C12CdLi [P6/mmm]; GFN1-xTB (tight binding) (remark: without LO-TO splitting); maximum zone-center phonon frequency (no LO-TO splitting): 1426 cm-1
AgTh2 [I4/mcm], constrained to the Th2In lattice; SevenNet-l3i5 (machine-learned potential) (remark: without LO-TO splitting); maximum zone-center phonon frequency (no LO-TO splitting): 120 cm-1
N3NbTaV [P-6]; PET-OMat-S (machine-learned potential) (remark: without LO-TO splitting); maximum zone-center phonon frequency (no LO-TO splitting): 656 cm-1
CdK4P2 [R-3m]; SevenNet-l3i5 (machine-learned potential) (remark: without LO-TO splitting); maximum zone-center phonon frequency (no LO-TO splitting): 303 cm-1 [experimental value: highest zone-centre phonon 355 cm⁻¹ (powder, far-infrared absorption)]